{"formula": "B3N2P", "sg": "I-4m2", "xc": "GFN1-xTB (tight binding)", "V/N [Å³ per atom]": 7.8}
{"formula": "orthorhombic GaBNAs", "sg": "Amm2, No. 38", "xc": "optB88-vdW", "V/N [Å³ per atom]": 16.9}
{"formula": "orthorhombic SrMgScPt₂", "sg": "F222, No. 22", "xc": "DFT-PBEsol", "density of states within about 0.4 eV of the Fermi energy [states/eV per atom]": 0.502}
{"formula": "Ag2PbGeS2Se2", "sg": "C2", "xc": "MGGAC", "hole effective mass (harmonic mean over directions) [m0]": 0.612}
{"formula": "tetragonal Ti₃Mo", "sg": "P4/nmm, No. 129", "xc": "r2SCAN+SOC", "V/N [Å³ per atom]": 16.7}
{"formula": "tetragonal NbTiGe", "sg": "I4/mmm, No. 139", "xc": "HSE12s", "lowest optical phonon frequency at Γ (imaginary shown as negative) [1/cm]": 105.9}
{"formula": "cubic La₆Al₂O", "sg": "Fm3̄m, No. 225", "case": "-0.75% uniaxial deformation along [110]", "xc": "hybrid DFT (HSE06)", "V/N [Å³ per atom]": 29.1}
{"formula": "tetragonal Tl₂PtIBr₅", "sg": "I4mm, No. 107", "xc": "DFT-PBEsol", "remark": "without LO-TO splitting", "highest-frequency Γ mode without LO–TO splitting [1/cm]": 237}
{"formula": "rhombohedral Ba₂SrRuSe₆", "sg": "R3̄, No. 148", "xc": "PBEsol+DMFT", "largest local d moment surviving at long times in the paramagnet [Bohr magnetons]": 1.783, "largest instantaneous d-shell magnetic moment [Bohr magnetons]": 2.248}
{"formula": "tetragonal MgCuGa", "sg": "I4mm, No. 107", "xc": "DFT-PBEsol", "density of states within about 0.2 eV of the Fermi energy [states/eV per atom]": 0.299, "Fermi-surface average of vF [10⁵ m/s]": 10.31, "intraband plasma frequency ωp (isotropic average) [eV]": 7.941, "ħω_p,ab [eV]": 7.990, "intraband plasma frequency ωp (E ∥ c) [eV]": 7.843, "directionally averaged resistivity–mean free path product [10⁻¹⁶ Ω m²]": 9.175}
{"formula": "tetragonal CsInSe₂", "sg": "I4̄m2, No. 119", "case": "fixed CsInTe₂ cell", "xc": "MACE-MPA-0 (machine-learned potential)", "lowest optical phonon frequency at Γ (imaginary shown as negative) [1/cm]": 24.88}
{"formula": "MoPt", "sg": "P4/mmm", "xc": "DFT (r2SCAN)", "calculated band gap [eV]": 0.00}
{"formula": "rutile GeO2", "sg": "P42/mnm", "case": "+4.5% shear strain between [001] and [110]", "xc": "DFT (LDA)", "lowest optical phonon frequency at Γ (imaginary shown as negative) [1/cm]": 147.5, "one-third of the trace of the high-frequency dielectric tensor": 4.311, "n_avg (long-wavelength limit, mean over directions)": 2.076, "experiment": "unstrained GeO2 (P42/mnm): electronic permittivity = 4.4 (along c); unstrained GeO2 (tetragonal, rutile, P42/mnm): refractive index = 2.05"}
{"formula": "orthorhombic Sn₄Se₃Te", "sg": "Cmmm, No. 65", "xc": "SevenNet-l3i5 (machine-learned potential)", "enthalpy of formation [eV per atom]": -0.39}
{"formula": "Rb2SnMg2Te4", "sg": "C2/m", "xc": "DFT-PBEsol", "shear sound speed (polycrystalline) [km s⁻¹]": 1.629, "elastic Debye temperature θD [K]": 164.6}
{"formula": "orthorhombic TaNb₂Si₆", "sg": "C222, No. 21", "xc": "hybrid DFT (HSE06)", "remark": "doubtful: it includes the strain energy of another functional's geometry", "enthalpy of formation [eV per atom]": -0.60}